Computed values

We ran DFT (PBEsol) on Zn₂CdS₃ in P3m1 (+0.8% equibiaxial strain in (0001)) and found that its volume per atom is 21 Å3/atom.
We ran DFT-LDA on Sn₂CuAu in P3̄m1 (+3% uniaxial deformation along [0001]) and found that its volume per atom is 20 Å3/atom.
We ran DFT (PBEsol) on Pb₂CGe in P3m1 and found that its volume per atom is 25 Å3/atom.
Experimentally, InAs (F-43m) has a volume of 27.79 Å³/atom (diffraction). When wurtzite indium arsenide is calculated with GFN1-xTB (tight binding), the volume per atom is 28 Å3/atom.
When PtTiSe₄ in P2/m (external pressure of 4 GPa) is calculated with PBE+D3(BJ), the volume per atom is 19 Å3/atom.
In the lab, Sc3LaB4O12 (Cc) shows a volume of 11.10 Å³/atom (diffraction). We ran DFT (PBEsol) on β-Sc₃LaB₄O₁₂ in R32 and found that its volume per atom is 11 Å3/atom.
When PbLi₂NAs in P4/mmm (-0.5% equibiaxial strain in (001)) is calculated with DFT-LDA, the volume per atom is 15 Å3/atom.
When AlB5P6 in Amm2 is calculated with GFN1-xTB (tight binding), the volume per atom is 18 Å3/atom.
When ordered Ba₀.₅Sr₀.₅NbO₃ in Fm3̄m (+1.5% equibiaxial strain in (001)) is calculated with CHGNet 0.3.0 (machine-learned potential), the volume per atom is 14 Å3/atom.
We ran PET-OMat-S (machine-learned potential) on ordered Al₀.₅In₀.₅P₀.₅As₀.₅ in R3m and found that its volume per atom is 25 Å3/atom.
When Ag₅Pd₅EuK in Cmm2 is calculated with PET-OMat-S (machine-learned potential), the volume per atom is 21 Å3/atom.
We ran PET-MAD-S 1.6 (machine-learned potential) on ordered Ga₀.₃₇₅Al₀.₆₂₅N in P3m1 (ordered, space group P3m1, 12% unlike pairs) and found that its volume per atom is 11 Å3/atom.
When ordered Nb₀.₅Ta₀.₅Si₂ in F222 is calculated with PET-OMat-S (machine-learned potential), the volume per atom is 15 Å3/atom.
We ran DFT (r2SCAN) on ordered Ge₀.₅Si₀.₅O₂ in P2₁ (-1.5% equibiaxial strain in (001)) and found that its volume per atom is 14 Å3/atom.
In experiments on CoS (P63/mmc), the volume is 12.66 Å³/atom (diffraction). When CoS (cobalt(II) sulfide) in P4/nmm is calculated with DFT-LDA, the volume per atom is 15 Å3/atom.
When ordered Hf₀.₇₅Ti₀.₂₅O₂ in C222 is calculated with DFT (PBE), the volume per atom is 14 Å3/atom.